Simulation summary

revPBE predicts that corundum-type Nb2Mg4O9 (remark: of the electrons alone, at long wavelengths) has a real part of the refractive index of 2.00 and a birefringence magnitude of 0.0166.
r²SCANh gives langasite-type TaGa3Ca3Si2O14 a static dielectric constant κ of 22.6. Experiment gives it a static permittivity of 22.04 (along c, 296 K, clamped).
MS2 predicts that B19 PtMo has an E_form of -0.38 eV atom⁻¹.
HSEsol gives fcc Ca (Fm-3m) a net magnetization of 0.00 Bohr magnetons per atom.
LDA predicts that rhombohedral AlNdO3 has a static dielectric constant κ of 22.8. As measured, it has a static permittivity of 21.9 (powder, dielectric measurement at 5 MHz).
PBE predicts that α-BiB3O6 (remark: it relaxed far from the starting structure) has a lattice constant a of 6.887 Å, a b-axis lattice constant of 5.577 Å, a lattice parameter c of 6.697 Å and an angle between the a and c axes of 105.04 °. In the lab, it shows a = 7.116, b = 4.993, c = 6.508 Å (monoclinic, crystal structure from earlier work, on the paper's own axes).
revPBE+D3 gives hexagonal InGaO3 (P63/mmc) a calculated band gap of 1.52 eV. In experiments on InGaO3 (β-Ga2O3 type, C2/m), the band gap is 3.3 eV (approximate).
an optimally tuned hybrid with spin-orbit coupling gives CsSbSe2 (P21/c, no. 14) (on the r2SCAN+rVV10 structure) a calculated Eg^dir of 2.52 eV.